Relaxed structures from a DFT study of GaAs (F-43m) with Y on 6.25% of the Ga sites (1.4×10²¹ cm⁻³); periodic array of neutral dopants, at the undoped r2SCAN lattice

They can include metastable forms, forms that only their symmetry keeps from distorting, and reference structures, such as a clean host or a free molecule. Many lattices were held, and may come from another functional.

A doped cell (Ga15YAs16), relaxed in r2SCAN on the undoped crystal's lattice:
{"group": "I-43m", "cell": {"a": 11.336}, "sites": [["As", "8c", 0.1378, 0.1378, 0.1378], ["As", "24g", 0.1228, 0.1228, 0.6256], ["Ga", "6b", 0, 0, 0.5], ["Ga", "24g", 0.0009, 0.254, 0.254], ["Y", "2a", 0, 0, 0]]}
